First-principles data

crystal; symmetry; system; expt.; functional; remark; ω_max(Γ) [1/cm]
Y4P2O3; P-6m2; -; -; MACE-MPA-0 (machine-learned potential); without LO-TO splitting; 533
PbFCl-type SrFCl; -; -; -; r2SCAN; without LO-TO splitting; 315
Sn2Si3CGe4; R3m, No. 160; -; -; PET-OMAD-S (machine-learned potential); without LO-TO splitting; 558
MgGeNP; P3m1, No. 156; +1% uniaxial strain along [11-20]; -; PBEsol; without LO-TO splitting; 702
rocksalt NiO; -; at 10 GPa; NiO (Fm-3m): highest zone-centre phonon = 399 cm⁻¹ (at room temperature, by infrared reflectivity, on a single crystal); MACE-MPA-0 (machine-learned potential); without LO-TO splitting; 317
L12 Cu3Au; Pm-3m, No. 221; -; -; r2SCAN; without LO-TO splitting; 221
wurtzite ZnSe; P63mc; -1.2% biaxial strain in the (10-10) plane; unstrained ZnSe (zincblende, F-43m): highest zone-centre phonon = 207 cm⁻¹ (Raman scattering); Stillinger-Weber (force field); without LO-TO splitting; 342
PtRuO4; Cmmm, No. 65; -; -; PBEsol; without LO-TO splitting; 727
NbTiPb2O6; P4/mmm, No. 123; -; -; SevenNet-l3i5 (machine-learned potential); without LO-TO splitting; 547
SrB6; Pm-3m; -2.4% uniaxial strain along [110]; -; AM05; without LO-TO splitting; 1252
ZrHfSr2O6; I4/m, No. 87; -; -; MACE-MPA-0 (machine-learned potential); without LO-TO splitting; 775
TiRuO3; Cc; -; -; SevenNet-l3i5 (machine-learned potential); without LO-TO splitting; 607
hexagonal GeSb4Te7; P-3m1, No. 164; -2.4% biaxial strain in the (0001) plane, other dimensions held; -; rVV10; without LO-TO splitting; 168
SrCaTi2O6; I-42m; -1.2% biaxial strain in the (001) plane; -; r2SCAN+D3(BJ)-ATM; without LO-TO splitting; 850
AlFeLa2O6; R-3, No. 148; -; -; CHGNet 0.3.0 (machine-learned potential); without LO-TO splitting; 740
GaAl5P3As3; P3m1; -; -; PBEsol; without LO-TO splitting; 454